Simulation summary

r2SCAN meta-GGA predicts that monoclinic RbLiSi2O5 [No. 4] has a ΔEf of -2.81 eV/atom.
r2SCAN meta-GGA predicts that trigonal CsTlHfF6 [No. 156] has a ρ_calc of 6.30 g/cm^3, an energy relative to the most stable decomposition products of 12 meV per atom and a cohesive energy (E_coh) of 5.04 eV/atom.
HSE06 hybrid DFT predicts that tetragonal K2CdO2 [No. 139] has a computed smallest direct gap of 3.13 eV.
HSEsol gives tetragonal LiTlHgTe2 [No. 119] a ΔEf of -0.52 eV/atom.
r2SCAN meta-GGA predicts that cubic Cu2ZnO4 [No. 227] (nonmagnetic calculation) has a volume per atom of 10.1 Å^3/atom.
r2SCAN+U predicts that rhombohedral CuFeF6 [No. 148] (element: Li) has an average Li insertion potential of 4.90 V and a gravimetric capacity when filled with Li of 112 mAh/g.
HSE06 hybrid DFT gives orthorhombic RhBi3 [No. 62] a computed E_gap of 0.00 eV. In experiments on it, the band gap is 0 eV (NiB3 type, orthorhombic, a metal, no gap).
r2SCAN meta-GGA gives monoclinic BST50 (BaSrTi2O6) [No. 8] a ΔEf of -3.43 eV/atom.
the free ion's multiplets predicts that trigonal EuTiSbO6 [No. 149] has a theoretical free-ion effective moment per f ion at 300 K of 3.1 Bohr magnetons.
r2SCAN+rVV10 predicts that Ni3Cr2S6 [R-3] has a largest atomic magnetic moment of 2.61 Bohr magnetons, a magnetization of 0.28 T and a ferromagnetic stabilization energy relative to the lowest competing magnetic order of -90 meV per magnetic atom.
r2SCAN+U predicts that monoclinic Na4NiTaO6 [No. 5] has a ρ_calc of 5.30 g/cm^3 and an energy relative to the most stable decomposition products of 51 meV per atom.
r2SCAN+rVV10 predicts that hexagonal SrGdAu2Sb2 [No. 194] (remark: the magnetic order is undecided) has a net magnetization of 0.00 μB per atom.
HSE06 hybrid DFT gives rhombohedral BaHf(BO3)2 [No. 148] a computed smallest direct gap of 6.62 eV.
r2SCAN meta-GGA gives orthorhombic Cr2PN3 [No. 36] a ρ_calc of 4.70 g/cm^3, an energy relative to the most stable decomposition products of 198 meV per atom and a cohesive energy (E_coh) of 4.62 eV/atom.
r2SCAN meta-GGA gives monoclinic Ba4GaTe5 [No. 12] a net magnetization of 0.00 μB per atom.
r2SCAN meta-GGA predicts that Pa3Os2RhP3 [P3m1] has an energy relative to the most stable decomposition products of 7 meV per atom.
r2SCAN meta-GGA gives orthorhombic CsKO2 [No. 31] a ΔEf of -1.15 eV/atom.
r2SCAN meta-GGA predicts that rhombohedral BiHfTaS6 [No. 146] has a ρ_calc of 5.76 g/cm^3, an energy relative to the most stable decomposition products of 18 meV per atom and a cohesive energy (E_coh) of 4.93 eV/atom.
DFT (PBE) predicts that hexagonal Rb3Tl3Cr2Se6 [No. 189] has a ρ_calc of 4.80 g/cm^3, an energy relative to the most stable decomposition products of 15 meV per atom and a cohesive energy (E_coh) of 2.98 eV/atom.
r2SCAN+rVV10 predicts that aragonite calcium carbonate has a volume per atom of 11.0 Å^3/atom. Experimentally, CaCO3 (Pnma) has a volume of 11.35 Å³/atom (diffraction).
r2SCAN+U predicts that tetragonal Cs2AgNiF6 [No. 139] (remark: the magnetic order is undecided) has a net magnetization of 0.10 μB per atom.
HSE06 hybrid DFT predicts that W2TeSeS2 [Pmn21] has a computed E_gap of 1.24 eV.
r2SCAN meta-GGA predicts that orthorhombic Lu2Ni2In [No. 65] has a net magnetization of 0.00 μB per atom.
r2SCAN+rVV10 predicts that monoclinic Li2V4O11 [No. 12] has a net magnetization of 0.00 μB per atom.